Calculated properties

the strontium copper oxide Sr2Cu3O5 (space group No. 65) (+0.8% [100] uniaxial strain) was studied in r²SCAN, where its lattice constant a equals 3.947 Å, its lattice constant b equals 19.25 Å, its lattice constant c equals 3.471 Å, its density equals 5.616 g/cm³, its mean distance to the nearest neighbour equals 2.044 Å and its shortest distance from Cu to its first shell of neighbours equals 1.881 Å. As measured, Sr2Cu3O5 (Cmmm) has a = 3.929 Å (290 K, powder X-ray diffraction, on the paper's own axes).